## tetragonal ordered InP0.5Sb0.5 in P-4m2, ordered P-4m2 structure with 50% unlike-atom pairs
PBE results
density: 5.096 g/cm³
mean distance to the nearest neighbour: 2.692 Å
lattice constant a: 4.455 Å
lattice constant c: 25.11 Å

## monoclinic Zn4GeS6 in Cc
PBEsol results
calculated band gap: 1.3 eV

## orthorhombic boron nitride in Fmm2, under uniaxial strain of +2.4% in the [100] direction
GFN1-xTB (tight binding) results
volume: 9 Å³/atom
lab value: unstrained BN (F-43m): volume = 5.91 Å³/atom (diffraction)

## orthorhombic Ti2VMoN2 in Imm2, under uniaxial strain of -1% in the [010] direction
LDA results
density of states within about 0.2 eV of the Fermi level: 0.753 states/eV per atom
energy relative to the unstrained cell: 1.731 meV/atom
uniaxial stress, positive in tension: -4.104 GPa

## trigonal sulfur in P3121
PET-MAD-S 1.6 (machine-learned potential) results
remark: doubtful: it relaxed to a cell whose proportions differ from the given one's by over 8%
shear modulus (Hill average): 4.88 GPa
Young's modulus (Hill average): 12.67 GPa
elastic constant C11: 7.21 GPa
elastic constant C12: 3.44 GPa
elastic constant C13: 5.73 GPa
elastic constant C33: 95.03 GPa
lab value: S (Fddd): Young's modulus = 19.5 GPa; S (orthorhombic, Fddd): shear modulus = 5.3 GPa (single crystal, 298 K, isotropic aggregate value)

## tetragonal RbKHgO2 in I4mm, under uniaxial strain of +2.4% in the [001] direction
PBE0@PBE results
calculated band gap: 4.2 eV

## orthorhombic cobalt monoboride in Pnma, under 20 GPa
r²SCAN results
longest distance from B to its first shell of neighbours: 2.086 Å
change in volume: -5.273 %

## TaNbP2 in Pc, Pc order with 38% unlike pairs
LAK results
remark: doubtful: it includes the strain energy of another functional's geometry
formation energy: -1.0 eV/atom

## NaLi2F3 in Immm, at 6 GPa
SevenNet-l3i5 (machine-learned potential) results
volume: 9 Å³/atom

## atokite (Pd3Sn)
revPBE results
volume: 17 Å³/atom
lab value: volume = 15.61 Å³/atom (diffraction)

## trigonal Sc2InN3 in P-3m1, under 1.5 GPa
MS2 results
electron effective mass: 0.52 m_e

## Tl2As2SnS6 in P-3
optB88-vdW results
volume: 27 Å³/atom
lab value: volume = 25.17 Å³/atom (diffraction)